[DFT (PBEsol)] Al3PSb2 (P3m1): C44 = 24.95 GPa
[DFT (PBE)] NiO (Fm-3m) (remark: doubtful): C44 = 41.85 GPa, νH = 0.389, aggregate compressional wave velocity VP = 6.304 km/s, transverse acoustic velocity vT in polycrystalline form = 2.683 km/s, Debye temperature (elastic) = 434.1 K; vs measured: C44 = 105 GPa (NaCl-type, 296 K), Poisson's ratio = 0.28 (single crystal, 298 K), longitudinal speed of sound = 6.58 km/s (298 K), transverse speed of sound = 3.65 km/s (298 K), Debye temperature = 595 K (NaCl structure, calorimetric)
[DFT (PBEsol)] B2 CoAl (Pm-3m): C44 = 152.4 GPa, νH = 0.246, aggregate compressional wave velocity VP = 7.458 km/s, transverse acoustic velocity vT in polycrystalline form = 4.329 km/s, Debye temperature (elastic) = 638.5 K; vs measured: Debye temperature = 630 K (calorimetric, adiabatic low-temperature calorimetry)
[SevenNet-0 (machine-learned potential)] Ba3CaMg2B3O9F3 (R3): C44 = 25.02 GPa, νH = 0.353, aggregate compressional wave velocity VP = 5.149 km/s, transverse acoustic velocity vT in polycrystalline form = 2.455 km/s, Debye temperature (elastic) = 336.5 K
[DFT (PBEsol)] ScPt3 (Pm-3m), on the lattice of ScGa3: C44 = 94.98 GPa, νH = 0.280, aggregate compressional wave velocity VP = 4.074 km/s, transverse acoustic velocity vT in polycrystalline form = 2.253 km/s, Debye temperature (elastic) = 293.0 K
[SevenNet-l3i5 (machine-learned potential)] LiCuGa2Se4 (I-4): C44 = 25.27 GPa, νH = 0.311, aggregate compressional wave velocity VP = 3.841 km/s, transverse acoustic velocity vT in polycrystalline form = 2.012 km/s, Debye temperature (elastic) = 234.9 K
[DFT (PBEsol)] GaAs (P6_3mc), on the lattice of InAs: C44 = 26.93 GPa, aggregate compressional wave velocity VP = 3.829 km/s, transverse acoustic velocity vT in polycrystalline form = 2.646 km/s, Debye temperature (elastic) = 282.0 K; vs measured: unstrained GaAs (F-43m): longitudinal speed of sound = 5.24 km/s, transverse speed of sound = 3.35 km/s (300 K), Debye temperature = 345 K
[MACE-MPA-0 (machine-learned potential)] Mg2SnSiO6 (R3): C44 = 65.49 GPa, νH = 0.269, aggregate compressional wave velocity VP = 7.567 km/s, transverse acoustic velocity vT in polycrystalline form = 4.257 km/s, Debye temperature (elastic) = 647.1 K
[PET-OMat-S (machine-learned potential)] Ru3Ni5Ge2Si2 (P3m1): C44 = 53.43 GPa, νH = 0.379, aggregate compressional wave velocity VP = 5.526 km/s, transverse acoustic velocity vT in polycrystalline form = 2.439 km/s, Debye temperature (elastic) = 355.5 K
[MACE-MPA-0 (machine-learned potential)] Ta3Nb3V2N8 (P3m1): C44 = 65.72 GPa, νH = 0.330, aggregate compressional wave velocity VP = 6.874 km/s, transverse acoustic velocity vT in polycrystalline form = 3.461 km/s, Debye temperature (elastic) = 528.4 K
[PET-OMat-S (machine-learned potential)] MoNb5N6 (P-6m2): C44 = 176.0 GPa, νH = 0.276, aggregate compressional wave velocity VP = 8.127 km/s, transverse acoustic velocity vT in polycrystalline form = 4.522 km/s, Debye temperature (elastic) = 678.6 K
[EAM (force field)] CoAg2 (P-3m1) (remark: not the ground state): C44 = 40.61 GPa, νH = 0.342, aggregate compressional wave velocity VP = 4.412 km/s, transverse acoustic velocity vT in polycrystalline form = 2.163 km/s, Debye temperature (elastic) = 292.1 K